Simulation summary

## SSeZn2 (P3m1, #156), biaxial ε∥ = -1.2%, (0001) plane
Stillinger-Weber (force field) results
volume per atom: 21 Å³ per atom

## Al4MnTa4Zn3 (Amm2, #38)
DFT-PBE results
maximum local spin moment: 2.120 μ_B

## Al2CoGeNi2 (P4mm, #99), -1.2% axial strain in the [110] direction
PET-OMat-S (machine-learned potential) results
strain energy per atom: 0.831 meV per atom
uniaxial stress σ (positive in tension): -1.792 GPa

## P2Zn3 (Pn-3m, #224)
PET-MAD-S 1.6 (machine-learned potential) results
volume per atom: 18 Å³ per atom
experimental value: P2Zn3 (P42/nmc): volume = 18.59 Å³/atom (diffraction)

## Hf3O8V (Cmmm, #65)
DFT-PBE results
remark: doubtful
N(E) within ~0.4 eV of EF: 0.205 states/eV per atom
spin polarization near the Fermi level: 99.69 %

## Ag5InSn2 (Pmm2, #25), (010) plane strained biaxially by +2.4%, remaining dimensions unchanged
DFT-PBE results
N(E) within ~0.2 eV of EF: 0.323 states/eV per atom
strain energy per atom: 10.49 meV per atom
mean biaxial stress (tension positive): 3.154 GPa

## BiNbO4 (Cmmm)
DFT-PBEsol results
lowest q = 0 optical phonon frequency ν_opt (minus sign if imaginary): -174.0 cm^-1

## AgCuTiW (P4mm, #99)
RPBE results
N(E) within ~0.2 eV of EF: 1.036 states/eV per atom
average vF: 2.668 10⁵ m/s

## InP
RPBE results
calculated Eg^dir: 0.415 eV
experimental value: band gap = 1.35 eV (sphalerite, at Γ)

## Ag3InO2 (R-3m, #166), P = 7.5 GPa
DFT-PBEsol results
remark: without LO-TO splitting
highest optical phonon frequency at Γ: 552 cm^-1

## LiZn3 (Fm-3m)
AM05 results
calculated energy gap: 0.0 eV

## SnGeS4, sheet
DFT-PBEsol results
calculated Eg^dir: 1.112 eV

## MgN2Sn (P3m1, #156)
RPBE results
remark: doubtful
G_VRH: 50.99 GPa
E_VRH: 130.7 GPa
elastic stiffness c11: 182.9 GPa
elastic stiffness c12: 77.19 GPa
elastic stiffness c13: 52.00 GPa
elastic stiffness c33: 173.9 GPa

## MoSTe (P-3m1, #164), biaxial ε∥ = +1.5%, (0001) plane
PET-OMAD-S+D3(BJ) (machine-learned potential) results
strain energy per atom: 5.589 meV per atom
mean biaxial stress (tension positive): 2.990 GPa

## BaO6SnSrZr (F-43m, #216), biaxial ε∥ = +0.8%, (001) plane
DFT-PBE results
calculated energy gap: 4.3 eV

## Bi2O6PbTi (R3, #146), biaxial ε∥ = +2%, (0001) plane
DFT-PBEsol results
remark: doubtful
directional harmonic mean hole mass ⟨1/mh*⟩⁻¹: 0.886 m0

## MoAg (P-6m2)
DFT-PBEsol results
ΔEf: 0.5 eV atom⁻¹

## AgAuRh2 (P2/m, #10), fixed Pt2AuAg cell
DFT-PBEsol results
avg. NN distance rNN: 2.784 Å
average Rh-site bond length (12 nearest neighbors): 2.813 Å

## orthorhombic PW, biaxial ε∥ = +0.75%, (001) plane
DFT-PBE results
unit-cell parameter a: 5.799 Å
lattice constant b: 3.294 Å
lattice parameter c: 6.216 Å
calculated density: 12.02 g/cc
avg. NN distance rNN: 2.479 Å
minimum first-shell distance around P: 2.479 Å
experimental value: PW (MnP-type orthorhombic, Pnma): a = 5.722, b = 3.243, c = 6.211 Å (300 K, Pnma setting, powder X-ray diffraction, on the paper's own axes); unstrained PW (MnP type, Pnma): density = 12.06 g/cm³ (direct density measurement)

## wurtzite GaP (P6_3mc, #186)
DFT-PBEsol results
unit-cell parameter a: 3.833 Å
lattice parameter c: 6.319 Å
calculated density: 4.160 g/cc
avg. NN distance rNN: 2.352 Å
experimental value: GaP (P63mc): a = 3.842, c = 6.335 Å (nanostructure, synchrotron X-ray diffraction); GaP (cubic -43m, F-43m): density = 4130 kg/m³

## Hg5S2Se3 (I-4m2)
PET-OMat-S (machine-learned potential) results
volume per atom: 29 Å³ per atom

## MgO2Zn (P-4m2, #115)
HSEsol results
calculated energy gap: 3.6 eV
experimental value: Mg0.5Zn0.5O (alloy): band gap = 4.5 eV (film, metastable solid solution)

## Fe2S3 (R-3c), +1.5% uniaxial strain along [0001]
DFT-PBEsol results
unit-cell parameter a: 5.741 Å
lattice parameter c: 13.92 Å
calculated density: 5.213 g/cc
avg. NN distance rNN: 2.215 Å
minimum first-shell distance around S: 2.215 Å
longest S–X distance (X = first-shell neighbor): 2.236 Å
experimental value: unstrained Fe2S3 (phase not stated): density = 4.3 g/cm³ (given as specific gravity)

## S4VW (P-6m2, #187)
PBE+D3(BJ) results
net magnetization: 0.1 μB/atom

## GdCoGe (Pnma)
PBE+U results
ΔEf: -0.6 eV atom⁻¹

## Ge6SSe3Te2 (C2/m, #12)
DFT-PBEsol results
remark: without LO-TO splitting
highest optical phonon frequency at Γ: 184 cm^-1

## Sb2Sc2Se3Te3 (R3m, #160)
PBE+D3(BJ) results
volume per atom: 27 Å³ per atom

## SiGe (P3m1), +3% biaxial strain in the (0001) plane, other dimensions held
GFN1-xTB (tight binding) results
remark: without LO-TO splitting
highest optical phonon frequency at Γ: 374 cm^-1
experimental value: Si0.5Ge0.5 (diamond-type random alloy, Fd-3m): highest zone-centre phonon = 490 cm⁻¹ (film, 300 K, Raman scattering)

## FeNi2Pt (Pmma, #51), biaxial ε∥ = +3%, (100) plane
LAK results
N(E) within ~0.2 eV of EF: 0.509 states/eV per atom
spin polarization near the Fermi level: -53.78 %
maximum local spin moment: 3.406 μ_B

## In2STe (Ima2, #46)
WC results
volume per atom: 28 Å³ per atom

## HfTaSi2 (Pmmm)
SCAN results
calculated energy gap: 0.0 eV

## F6LuY (P2/m, #10)
DFT-PBEsol results
G_VRH: 43.88 GPa
E_VRH: 112.8 GPa
ν_VRH: 0.286
polycrystalline P-wave velocity: 5.127 km/s
S-wave velocity of the polycrystalline material: 2.807 km/s